Calculated properties

1. Pt2S3Te in P-1: r²SCAN+D3(BJ) energy relative to the Pm ordering 0.175 meV atom⁻¹
2. Al2TeS4 in C2/m: r²SCAN+D3(BJ) atomic volume 23.2 Å^3/atom
3. Pt2Ta3 in I4/mmm: AM05 (remark: doubtful: it includes the strain energy of another functional's geometry) enthalpy of formation -0.47 eV atom⁻¹
4. MnCuSrGe2 in F222, chemically ordered, F222: r²SCAN (remark: not the ground state; doubtful) energy relative to the I-4m2 ordering 19.54 meV atom⁻¹
5. ordered Sr5N2Se0.5S1.5 in P1, (010) in-plane biaxial strain of -3%: PET-OMAD-S (machine-learned potential) ΔE vs. the undeformed cell 14.67 meV atom⁻¹, ⟨σ∥⟩ (tension positive) -3.307 GPa
6. As2O3 in R3m, -2% uniaxial deformation along [1-100]: rVV10 (remark: doubtful: it relaxed to a cell whose proportions differ from the given one's by over 8%) me* 0.43 mₑ
7. SrMnCl4 in P2/m: LDA magnetic moment 0.83 μ_B/atom
8. Ru3Ti2Zr2N7 in R3m: PBEsol density ρ 7.984 g cm⁻³, mean nearest-neighbor separation 2.126 Å, a-axis length 3.168 Å, c lattice constant 48.78 Å, mean Ru-site bond distance (CN = 6) 2.123 Å
9. CoTeCl in P21/m: rev-vdW-DF2 atomic volume 21.1 Å^3/atom
10. Au7Ge in Fm-3m: AM05 (remark: doubtful) average DOS within approximately ±0.2 eV of the Fermi level 0.321 states/eV per atom
11. Mo3S2Te4 in P3m1, at 3 GPa: rev-vdW-DF2 atomic volume 22.0 Å^3/atom
12. MnNi6Hg in P4/mmm: vdW-DF average DOS within approximately ±0.2 eV of the Fermi level 1.078 states/eV per atom, DOS spin polarization near EF -30.72 %, largest atomic spin magnetic moment 3.184 Bohr magnetons
13. CsKP3 in Fmmm: PET-MAD-S 1.6 (machine-learned potential) atomic volume 32.6 Å^3/atom
14. ScFeLa2Se6 in Fm-3m: AM05 average DOS within approximately ±0.2 eV of the Fermi level 0.546 states/eV per atom, DOS spin polarization near EF -84.63 %, largest atomic spin magnetic moment 0.877 Bohr magnetons
15. Ni2Ge in P-62m: PBEsol (remark: doubtful) average DOS within approximately ±0.2 eV of the Fermi level 0.455 states/eV per atom
16. GaAl2Fe9 in C2/c: HSE06 (remark: doubtful: the cells may be in different spin or electronic states, so their differences needn't come from the stated change) magnetic moment 2.01 μ_B/atom
17. AgYSe2 in R-3m, lattice parameters set to ScAgSe2 values: LAK harmonic mean of the directional hole effective masses 0.341 mₑ
18. Cu6PtGe in P-6m2: r²SCAN density ρ 10.79 g cm⁻³, mean nearest-neighbor separation 2.574 Å, a-axis length 5.213 Å, c lattice constant 4.244 Å, mean Pt-site bond distance (CN = 12) 2.613 Å
19. Ti3VHfS10 in P3m1: LDA (remark: doubtful: the average over energy may be far from the value at the Fermi level itself, and can even change the other way) average DOS within approximately ±0.4 eV of the Fermi level 0.350 states/eV per atom
20. cubic NbNaO3, at p = 8 GPa: AFQMC atomic volume 11.8 Å^3/atom [measured: NbNaO3 (Pm-3m) at ambient pressure: volume 12.24 Å³/atom (diffraction)]
21. NbW2Mo3Co7 in R3m, -2.4% biaxial strain in the (0001) plane: PBEsol+DMFT largest local d moment surviving at long times in the paramagnet 0.396 Bohr magnetons, maximum equal-time d-shell moment 1.782 Bohr magnetons, m*/m_band 1.372
22. NbKO3 in Amm2, at p = 10 GPa: PBEsol (remark: doubtful) harmonic mean of the directional hole effective masses 1.399 mₑ
23. Zn3Cd3SeTe5 in P2/m, at p = 4.5 GPa: HSE06 average DOS within approximately ±0.4 eV of the Fermi level 0.237 states/eV per atom
24. Pt7Co in Fm-3m, (001) in-plane biaxial strain of +1%: PBEsol (remark: doubtful) average DOS within approximately ±0.2 eV of the Fermi level 1.468 states/eV per atom